Within GGA-PBE, a neutral Ga vacancy in B2 NiGa in Pm-3m (32-atom cell, Ga-rich) is found to have a defect formation energy of 1.16 eV.
Within vdW-DF, V$_3$MoO$_6$ in R3, rhombohedral (remark: doubtful: the result may owe much to the strain of another method's geometry) is found to have a DOS near E$_F$ (about ±0.4 eV) of 0.575 states/eV per atom and a spin polarisation near the Fermi level of 64.54 %.
Within PBE+D3(BJ), wurtzite CdTe(11$\bar{2}$0) in P6$_3$mc, hexagonal (t$_{film}$ = 11.6 Å) is found to have a conduction band minimum below the vacuum level of 3.96 eV. As measured, CdTe (cubic, F-43m) has an electron affinity of 4.28 eV.
theta-Al$_2$O$_3$(100) (t$_{film}$ = 11.5 Å) was studied in MACE-MPA-0 (machine-learned potential), where its surface energy γ equals 0.63 J/m². Experimentally, Al2O3 (phase not stated) has a mean surface energy of 0.905 J/m² (polycrystal).
Within optB86b-vdW, the neutral Ge self-interstitial in SnGeS$_4$ in P3m1, trigonal (24-site supercell) is found to have a net magnetic moment of the simulation cell (spin only) of 0.016 μ_B and a largest atomic spin magnetic moment of 0.003 μ_B.
Within r²SCAN, LiCoF$_4$ in P2$_1$/c, monoclinic (remark: not the ground state) is found to have a net spin moment of 0.67 μ_B/atom.
Within GGA-PBEsol, MoRu$_3$(0001) in P6$_3$/mmc, hexagonal (t$_{film}$ = 12.9 Å) is found to have a DOS near E$_F$ (about ±0.2 eV) of 0.910 states/eV per atom.
orthorhombic PtSi(001) (t$_{film}$ = 5.9 Å) was studied in RPBE, where its DOS near E$_F$ (about ±0.2 eV) equals 0.514 states/eV per atom.
Neutral antisite Pd on the Sc sublattice in half-Heusler ScPdSb in F$\bar{4}$3m, cubic (24-atom supercell, elemental reference states) was studied in PET-OMAD-S (machine-learned potential), where its defect formation energy equals 3.13 eV.
A neutral N vacancy (site 4 of 6) in Y3Sc2InN6 in Pmm2 (24-atom cell, from the pure elements) was studied in PET-OMAD-S (machine-learned potential), where its defect formation energy equals 2.49 eV.
Within LAK, the (0001) surface of low quartz (SiO$_2$) (t$_{film}$ = 5.5 Å) is found to have an IP of 8.67 eV. In the lab, SiO2 (amorphous) shows an ionisation energy of 9.4 eV.
Sc$_2$V(11$\bar{2}$0) in P$\bar{6}$m2, hexagonal (t$_{film}$ = 9.4 Å) was studied in GGA-PBE, where its workfunction equals 3.04 eV.
Zn$_2$HfGeO$_6$ in R3, rhombohedral was studied in GGA-PBE, where its lattice parameter a equals 5.198 angstrom, its c equals 13.93 angstrom, its volumetric mass density equals 7.304 g/cm3, its mean nearest-neighbor separation equals 1.958 angstrom and its average distance between Zn and its 3 nearest neighbours equals 2.005 angstrom.
Within PET-MAD-S 1.6 (machine-learned potential), alpha-Hf is found to have an average volume per atom of 22.5 Å^3/atom. In experiments on it, the volume is 22.35 Å³/atom (diffraction).
Within GGA-PBE, diamond-cubic Ge is found to have an average volume per atom of 24.0 Å^3/atom. Measurements on Ge (Fd-3m) find a volume of 22.64 Å³/atom (298 K, diffraction).
The (110) surface of Mn2CoNi in P4/mmm (4.0 Å film) was studied in LDA, where its DOS near E$_F$ (about ±0.2 eV) equals 1.176 states/eV per atom, its spin polarisation near the Fermi level equals 5.35 % and its largest atomic spin magnetic moment equals 3.649 μ_B.
Mg incorporated on the In sublattice (site 1 of 4) in In$_4$AlAsSb$_4$ in Cm, monoclinic (1 in every 12 substituted) was studied in PET-OMAD-S (machine-learned potential), where its substitutional energy equals 0.10 eV.
Within PET-OMat-S+D3(BJ) (machine-learned potential), a freestanding sheet of Sb$_2$SeTe$_2$ in R3m, rhombohedral (1-layer-thick film) is found to have an E$_f$ of -0.09 eV per atom.
Within GGA-PBE, TiNbB$_2$(010) in Amm2, orthorhombic (t$_{film}$ = 8.2 Å) is found to have a mean nearest-neighbor separation of 2.050 angstrom, a z$_{max}$ − z$_{min}$ of the slab's atomic positions of 6.491 angstrom and a minimum atomic pair distance r$_{min}$ of 1.748 angstrom.
Ga$_3$AlN$_2$As$_2$ in Cmm2, orthorhombic was studied in LDA, where its average volume per atom equals 15.8 Å^3/atom.
Within r²SCAN, Cl incorporated on the Se sublattice (next to 2 Hg and 2 Zn) in Cd$_2$Hg$_3$ZnSe$_6$ in Cm, monoclinic (dopant: Cl, 16.7%) is found to have a lattice parameter a of 24.17 angstrom, a unit-cell edge length b of 4.290 angstrom, an avg. dopant–NN distance (4 neighbors) of 3.051 angstrom and a relative change in volume per atom of 8.961 %.
Within HSE06@PBE, the (11-20) surface of Ba2OS in P3m1 (4.6 Å film) is found to have a calculated minimum direct energy gap of 3.053 eV.
Within GGA-PBEsol, CaMg7O2F12 in Pm is found to have an average distance between Mg and its 7 nearest neighbours of 2.138 angstrom and an average distance between Ca and its 7 nearest neighbours of 2.295 angstrom.
Sn substituting for Al in Heusler VMn2Al in Fm-3m (1 in 8) was studied in GGA-PBEsol (remark: doubtful), where its substitutional energy equals 1.06 eV.
Within PW91, the (11-20) surface of AlCu2InO4 in P-3m1 (7.8 Å film) is found to have an IP of 4.55 eV.
A freestanding sheet of beta-InSe (2 monolayers) was studied in PBE+D3(BJ), where its mean nearest-neighbor separation equals 2.662 angstrom, its vertical distance between the top and bottom atoms equals 13.78 angstrom and its mean interlayer d-spacing equals 8.392 angstrom.
FeB-type HfSi in Pnma was studied in GGA-PBE, where its average volume per atom equals 17.1 Å^3/atom. As measured, HfSi (Pnma) has a volume of 16.97 Å³/atom (diffraction).
Within HSE, the (11-20) surface of Cs2AgGaCl6 in P-3m1 (14.8 Å film) is found to have an IP of 6.60 eV.
Within PET-OMAD-S (machine-learned potential), Ru$_4$CuAg$_3$ in R$\bar{3}$m, rhombohedral is found to have a single-crystal elastic constant C44 of 66.00 GPa, a frequency of the highest optical mode at Γ in the computed cell of 267.1 1/cm, a RuCu–RuAg mixing energy (R$\bar{3}$m endmembers as reference) of 22.62 meV atom⁻¹, a Poisson's ratio (Voigt–Reuss–Hill average) of 0.356, a v$_L$ (polycrystal) of 5.086 km/s and a v$_t$ (polycrystal) of 2.404 km/s.
O2-CoLiO2(11-20) surface in P63mc, No. 186 (film thickness 5.6 Å) was studied in GGA-PBEsol, where its surface energy γ equals 2.17 J/m².
The neutral Si vacancy (site 1 of 2) in HfZrSi$_2$O$_8$ in I$\bar{4}$, tetragonal (24-site supercell) was studied in GGA-PBEsol, where its net magnetic moment of the simulation cell (spin only) equals 4 μ_B and its largest atomic spin magnetic moment equals 0.590 μ_B.
Within revPBE, η2-AlCu(100) (t$_{film}$ = 6.0 Å) is found to have a DOS near E$_F$ (about ±0.2 eV) of 0.409 states/eV per atom.